DFT results

* monoclinic RhCu2Ag2 (C2/m): OFR2 E_form 0.17 eV per atom
* rhombohedral SrVF6 (R-3m): SevenNet-l3i5+D3(BJ) (machine-learned potential) V/N 13.1 Å³ per atom
* rhombohedral ScYO2 (R-3m): MACE-MPA-0 (machine-learned potential) frequency of the lowest Γ-point optical mode (negative values denote imaginary frequencies) 92.35 cm-1
* orthorhombic HfWNb2C4 (Pmmm): DFT-PBEsol elastic Debye temperature θD 644.1 K
* tetragonal SrCuF4 (I4/mcm): DFT-HSE06 frequency of the lowest Γ-point optical mode (negative values denote imaginary frequencies) 83.96 cm-1
* hexagonal NbWS2Te2 (P-6m2): rVV10 compression modulus 46 GPa
* trigonal ScAgSe2 (P-3m1): BEEF-vdW E_form -1.10 eV per atom
* tetragonal ordered Cd0.5Zn0.5Se (P-4m2), -1% biaxial strain in the (001) plane: r2SCAN0 calculated Eg 2.75 eV [measured: unstrained Cd0.5Zn0.5Se (alloy, F-43m): band gap 2.1 eV (experimental value quoted from Adachi's 2009 compilation)]
* wurtzite GaN (P63mc), +2.25% shear strain between [11-20] and [1-100]: HISS calculated Eg 3.98 eV [measured: unstrained GaN (P63mc): band gap 3.42 eV (direct)]
* hexagonal YFCl2 (P63/mmc), on the lattice of YFBr2: HSE06+D3 average nearest-neighbour interatomic distance 2.577 Å, avg. NN distance at the Cl site (6 neighbors) 2.869 Å
* hexagonal ZrO (P-62m), +0.8% uniaxial strain along [1-100]: DFT-HSE06 frequency of the lowest Γ-point optical mode (negative values denote imaginary frequencies) 195.0 cm-1
* trigonal GaSnSe3 (P-31m): r2SCAN+D3(BJ) density 5.462 g/cc, average nearest-neighbour interatomic distance 2.570 Å, cell length a 6.602 Å, c 6.851 Å, avg. NN distance at the Ga site (6 neighbors) 2.649 Å
* BaSrRhNiO6 (F-43m): DFT-r2SCAN V/N 12.3 Å³ per atom
* fergusonite LuNbO4 (C2/c): PET-MAD-S 1.6 (machine-learned potential) V/N 11.8 Å³ per atom
* YAlSn (P-6m2): DFT (LDA) electronic density of states near the Fermi level (within about 0.2 eV) 0.180 states/eV per atom, average Fermi velocity 4.522 10⁵ m/s
* tetragonal W2Cu3Zn (P4/mmm), on the lattice of W2Ir3Zn: DFT-HSE06 electronic density of states near the Fermi level (within about 0.2 eV) 0.341 states/eV per atom